DFT results

| Crystal | Space group | Theory | Result | experiment |
|---|---|---|---|---|
| 2H-tin(IV) sulfide | - | r2SCAN+rVV10 | E_exfol 15.9 meV/Å² | - |
| ordered BeBr0.5Cl1.5 | P2_1 | HSE | volume 27.0 Å^3/atom | - |
| Cr3Co3SiAs2 | P-62m | GGA-PBE | crystal density 7.47 g/cm^3; E_hull (compound itself excluded from the hull) 19 meV per atom; crystal binding energy relative to isolated atoms 4.47 eV/atom; DOS at E_F 0.58 per eV per atom | - |
| lithium thorium arsenide (LiThAs) | I4/mmm | r²SCAN | E_form -1.01 eV/atom | - |
| cubic dirubidium telluride | - | r²SCAN | net spin moment 0.00 μB per atom | - |
| NaCdAs | P63/mmc | HSE | computed minimum direct band gap 0.46 eV | - |
| LaAgPb intermetallic | P6_3mc | GGA-PBE | E_form -0.51 eV/atom | - |
| cerium rhodium germanide (CeRh2Ge2) | I4/mmm | r²SCAN | crystal density 8.96 g/cm^3; E_hull (compound itself excluded from the hull) -51 meV per atom; crystal binding energy relative to isolated atoms 5.46 eV/atom; DOS at E_F 0.78 per eV per atom | - |
| NaMnTe2 | P3121 | r²SCAN | crystal density 4.93 g/cm^3; E_hull (compound itself excluded from the hull) 107 meV per atom; crystal binding energy relative to isolated atoms 2.86 eV/atom; DOS at E_F 0.28 per eV per atom | NaMnTe2 (P3m1): density = 4.068 g/cm³ (single crystal, X-ray density, single-crystal X-ray diffraction) |
| Sc2Pt2In intermetallic | P3m1 | r²SCAN | E_form -1.11 eV/atom | - |
| zinc beryllium oxide (ZnBe2O3) | Cmc2_1 | r2SCANh | E_hull (compound itself excluded from the hull) 21 meV per atom | - |
| cesium yttrium vanadium oxide (Cs3YV2O8) | P-3m1 | r2SCAN+rVV10 | E_form -2.84 eV/atom | - |
| EuLi2GeS4 | I-42m | r2SCAN+rVV10 | computed minimum direct band gap 0.34 eV | - |
| Al2CuSi2N5 | P2_1 | r²SCAN | net spin moment 0.00 μB per atom | - |
| cesium rubidium oxide (CsRbO) | P2_1/m | G₀W₀@r2SCAN | computed E_g^G₀W₀ 3.02 eV | - |
| strontium sulphate | Cmcm | DD-r2SCANH with spin-orbit coupling | minimum direct energy gap less the fundamental gap with the dielectric-dependent hybrid DD-r²SCANH 0.32 eV | - |
| RaGa2Cl8 | I-4 | optB86b-vdW | volume 29.8 Å^3/atom | - |
| La3Te2I2 | R-3m | PBEsol with the coupling to phonons | Sommerfeld coefficient 18.88 mJ/(mol K²) | - |
| yttrium dioxymonocyanamide | P6_3/mmc | GGA-PBE | net spin moment 0.00 μB per atom | - |
| LiPrPtSn intermetallic | F-43m | GGA-PBE | crystal density 9.27 g/cm^3; E_hull (compound itself excluded from the hull) -9 meV per atom | - |
| lithium bichromate | P-31m | r²SCAN | E_form -1.97 eV/atom | - |
| rhodium niobium oxide (RhNbO4) | P2_1 | r²SCAN | computed energy gap 0.92 eV | - |
| Ra4AcSbPo4 | I4/mmm | r2SCAN+rVV10 | net spin moment 0.00 μB per atom | - |
| GaCsGeTe4 | C2 | r2SCAN+rVV10 | crystal density 4.87 g/cm^3; E_hull (compound itself excluded from the hull) 28 meV per atom; crystal binding energy relative to isolated atoms 3.08 eV/atom | - |
| AlSeCl7 | R3m | r2SCAN+D4 | net spin moment 0.00 μB per atom | - |
| barium manganese trioxide | R-3m | r²SCAN | volume 12.6 Å^3/atom | BaMnO3 (P63/mmc): volume = 13.03 Å³/atom (diffraction) |
| cesium manganese iron fluoride (CsMnFe2F9) | Cmmm | r²SCAN | net spin moment 0.38 μB per atom | - |
| Cs2Tl5SbF10 | Cm | r2SCAN+rVV10 | E_form -2.26 eV/atom | - |
| rubidium calcium tribromide | Pm-3m | r2SCAN+rVV10 | volume 35.7 Å^3/atom | - |
| titanium mercury oxide (Ti2Hg4O) | P-3m1 | r²SCAN | computed energy gap 0.00 eV | - |
| Cd4RbS4Cl | P3m1 | HSE | computed energy gap 2.36 eV | - |
| NiMn2Sr2As2O2 | I4/mmm | r²SCAN | net spin moment 0.00 μB per atom | - |